HgPbTe2 (P-4m2) was studied in r²SCAN+rVV10 (remark: doubtful: the gap is so narrow that the bands may be crossed or inverted), where its calculated minimum vertical band gap equals 1.047 eV.
A nanosheet of Bi1 Sb1 Se3 (under an in-plane biaxial strain of +1.2%) was studied in DFT-HSE06, where its calculated minimum vertical band gap equals 1.466 eV.
Within GW (G0W0@PBE), Br1 Cl2 Na3 (#187) (+3% biaxial (0001) strain at constant perpendicular cell length) is found to have a calculated minimum vertical band gap of 6.472 eV.
Br1 Cl1 In2 O2 (#25) (applied [100]–[001] shear of +2.25%) was studied in PBE0@PBE, where its calculated minimum vertical band gap equals 4.001 eV.
GaAlN2 (P3m1) (+2% biaxial strain in the (0001) plane) was studied in GW (G0W0@PBE), where its calculated minimum vertical band gap equals 4.018 eV.
Within HSE06@PBE, Bi2 Ge1 Sb2 Te7 (#156) ((0001)-plane biaxial strain: -1.5%) (remark: doubtful: the step to a band edge, which was taken from another method's bands, may not hold here) is found to have a calculated minimum vertical band gap of 0.510 eV.
LiMg6GaO8 (P4/mmm) (+2% uniaxial strain along [110], other dimensions held) was studied in MS2, where its calculated minimum vertical band gap equals 2.965 eV.
Within mBJ, luzonite-type In0.25Ga0.75P is found to have a calculated minimum vertical band gap of 2.066 eV.
mercurous tellurite (Hg2TeO3) (#28) (at a pressure of 0.5 GPa) was studied in PBE+D3(BJ), where its calculated minimum vertical band gap equals 2.230 eV.
Br1 Cd2 Cl1 Mg2 P2 (#5) (uniaxial [010] strain of +0.5%) was studied in HSE06@PBE, where its calculated minimum vertical band gap equals 2.698 eV.
Within PBE0@PBE, a nanosheet of indium(II) selenide (InSe) is found to have a calculated minimum vertical band gap of 3.552 eV.
Zr2IrAuSn2 (R3m) was studied in GW (G0W0@PBE), where its calculated minimum vertical band gap equals 1.717 eV.
Ga1 O4 Tl1 Zn1 (#160) was studied in HSE03, where its calculated minimum vertical band gap equals 1.556 eV.
Within HSE06@PBE, strontium hafnium oxide (SrHfO3) (#127) is found to have a calculated minimum vertical band gap of 5.729 eV. When SrHfO3 (Pnma) is measured, the band gap is 6.1 eV (film, spectroscopic ellipsometry).
Within HSE06@PBE, Na2Zn2O3 (P21/c) (-3.6% biaxial strain in the (100) plane, other dimensions held) is found to have a calculated minimum vertical band gap of 2.995 eV.
Cd1 Mg1 S1 Se1 (#160) (uniaxial [0001] strain of -1.2%) was studied in DFT-PBEsol, where its calculated minimum vertical band gap equals 1.572 eV.
ordered PbS0.25Se0.75 (#6) (at a pressure of 2 GPa) was studied in LDA (VWN) (remark: doubtful: the gap is so narrow that the bands may be crossed or inverted), where its calculated minimum vertical band gap equals 0.093 eV.
Within GW (G0W0@PBE), rocksalt rubidium iodide (#225) is found to have a calculated minimum vertical band gap of 6.080 eV. Experiment gives it a band gap of 6.1 eV (rocksalt).
Within DFT-PBEsol, Li1 Na1 Te1 (#62) is found to have a calculated minimum vertical band gap of 2.336 eV.
Within WC, aluminium arsenide (AlAs) (at a pressure of 1 GPa) is found to have a calculated minimum vertical band gap of 1.957 eV. When AlAs (F-43m) at ambient pressure is measured, the smallest direct gap is 3.0 eV (approximate).
Within DFT (LDA), β-bismuth(I) iodide (#12) is found to have a calculated minimum vertical band gap of 0.416 eV. In experiments on it, the band gap is 0.09 eV (ARPES).
anatase TiO2 (I41/amd) was studied in GW (G0W0@PBEsol), where its calculated minimum vertical band gap equals 4.062 eV. Experiment gives it a smallest direct gap of 3.98 eV (anatase, experiment quoted from earlier work).
Within GFN1-xTB (tight binding), ordered Si0.375Ge0.625 (#6) (+2% biaxial (010) strain at constant perpendicular cell length) (remark: doubtful: the gap is so narrow that the bands may be crossed or inverted) is found to have a calculated minimum vertical band gap of 0.288 eV.
mercury gallium telluride (HgGa2Te4) (#82) was studied in WC, where its calculated minimum vertical band gap equals 0.742 eV.
A-type yttrium sesquioxide ((10-10)-plane biaxial strain: +1%) was studied in DFT (LDA), where its calculated minimum vertical band gap equals 4.658 eV. In experiments on unstrained Y2O3 (bixbyite, Ia-3), the band gap is 5.5 eV.
Ge1 O8 Si1 Sn2 (#65) (uniaxial [010] strain of -3%) was studied in PBE0@PBE, where its calculated minimum vertical band gap equals 4.193 eV.
Within r²SCAN+D3(BJ), Al1 Ga1 In1 P3 (#8) (+1.6% biaxial (100) strain at constant perpendicular cell length) is found to have a calculated minimum vertical band gap of 1.925 eV.
Within GW (G0W0@PBE), sodium bromide (NaBr) (#225) (lattice parameters set to NaCl values) is found to have a calculated minimum vertical band gap of 7.197 eV. As measured, unstrained NaBr (rock salt, Fm-3m) has a band gap of 7.1 eV (mostly low-temperature values).
La2CdS4 (Fd-3m) (at 1.5 GPa) was studied in HSE06@PBE, where its calculated minimum vertical band gap equals 1.942 eV. In the lab, La2CdS4 (Th3P4 type, I-43d) at ambient pressure shows an optical gap of 2.6 eV (approximate, optical absorption).
hexagonal Li3P (P63/mmc) (+3% biaxial strain in the (0001) plane) was studied in DFT-r2SCAN, where its calculated minimum vertical band gap equals 2.569 eV.
zinc silicon nitride (ZnSiN2) (#156) (at a pressure of 6 GPa) was studied in r²SCAN0, where its calculated minimum vertical band gap equals 3.027 eV.
A nanosheet of Bi2 In1 Sb3 Se9 was studied in HSE06@PBE, where its calculated minimum vertical band gap equals 1.322 eV.